Computed values

In the lab, CoTiO3 (R-3) shows a band gap of 2.25 eV. B3LYP predicts that ilmenite CoTiO3 has a theoretical bandgap energy of 3.90 eV.
Experiment gives CoB (Pnma) a volume of 7.86 Å³/atom (diffraction). RPBE gives CoB in Pnma an atomic volume of 7.9 Å³ per atom.
In the lab, WSi2 (I4/mmm) shows a bulk modulus of 222 GPa. LAK predicts that tetragonal WSi2 has a B0 of 232 GPa.
When ScPt3 (Pm-3m) is measured, the formation enthalpy is -380 kJ/mol. HSE06+D3 predicts that Cu3Au-type ScPt3 has a formation energy from the elements of -1.23 eV per atom.